Simulation summary

## rock-salt SnTe (Fm-3m), Cu substituting for Sn, 1 in 16
GGA-PBEsol results
lattice constant a: 6.266 Å
mean distance from the doped site to its 6 nearest neighbours: 2.940 Å
change in volume per atom: -0.548 %

## Ge4Si3C (Pm)
GGA-PBE results
lattice constant a: 6.573 Å
lattice constant b: 3.767 Å
lattice constant c: 6.597 Å
β of the conventional cell: 109.2 °

## Mg<sub>3</sub>TeO<sub>6</sub> (R-3)
GGA-PBEsol results
lattice constant a: 8.618 Å
lattice constant c: 10.37 Å
density: 4.432 g/cm³
mean distance to the nearest neighbour: 1.960 Å
mean distance from Te to its 6 nearest neighbours: 1.931 Å
experiment: a = 8.615, c = 10.315 Å (single crystal, X-ray diffraction), density 4.47 g/cm³ (rhombohedral Mg3TeO6 type, X-ray density)

## ScGe<sub>2</sub>SbTe<sub>5</sub> (P3m1), Bi-on-Te substitution (next to 3 Sb), 5% Bi doping
rev-vdW-DF2 results
lattice constant a: 4.198 Å
lattice constant c: 17.22 Å
mean distance from the doped site to its 3 nearest neighbours: 3.020 Å
change in volume per atom: 0.045 %

## Pt<sub>5</sub>Co<sub>3</sub>GeSi<sub>7</sub> (Pm)
r2SCAN meta-GGA results
lattice constant a: 7.972 Å
lattice constant b: 3.502 Å
lattice constant c: 8.001 Å
β of the conventional cell: 95.95 °

## Y<sub>2</sub>CN<sub>3</sub>Br (Cmmm), S-on-N substitution (next to 4 Y), 1 out of 12
GGA-PBE results
lattice constant a: 9.319 Å
lattice constant b: 13.24 Å
lattice constant c: 3.905 Å
mean distance from the doped site to its 4 nearest neighbours: 2.566 Å
change in volume per atom: 5.313 %

## VMoS<sub>2</sub>Se<sub>2</sub> (P3m1), Sb-on-Se substitution (next to 3 Mo), 1 out of 8
PBE+D3(BJ) results
lattice constant a: 3.220 Å
lattice constant c: 12.09 Å
mean distance from the doped site to its 3 nearest neighbours: 2.787 Å
change in volume per atom: -0.032 %

## Cr<sub>2</sub>ThB<sub>6</sub> (Immm), F-on-B substitution (site 2 of 2), 16.7% F doping
r2SCAN meta-GGA results
lattice constant a: 3.105 Å
lattice constant b: 6.848 Å
lattice constant c: 8.890 Å
mean distance from the doped site to its 3 nearest neighbours: 2.196 Å
change in volume per atom: 11.31 %

## Hf<sub>2</sub>CuSb<sub>3</sub> (P-4m2)
GGA-PBE results
lattice constant a: 3.920 Å
lattice constant c: 8.575 Å
experiment: a = 3.922, c = 8.595 Å (diffraction)

## montroydite (HgO) (Pnma), N-on-O substitution, 1 out of 16
PBE+D3(BJ) results
lattice constant a: 6.723 Å
lattice constant b: 5.548 Å
lattice constant c: 3.637 Å
mean distance from the doped site to its 2 nearest neighbours: 2.070 Å
change in volume per atom: 0.143 %

## AlInAsSb (Pmm2)
GGA-PBE results
lattice constant a: 4.349 Å
lattice constant b: 4.396 Å
lattice constant c: 6.205 Å

## Sn<sub>2</sub>S<sub>3</sub>Te (Ima2)
GGA-PBE results
lattice constant a: 7.911 Å
lattice constant b: 10.78 Å
lattice constant c: 7.562 Å